First-principles data

R8 silicon (space group R-3, no. 148) / HSE06 hybrid DFT (remark: doubtful: the gap is so narrow that the bands may be crossed or inverted) / calculated band gap: 0.1 eV [observed: Si (diamond cubic, Fd-3m): band gap 1.1 eV]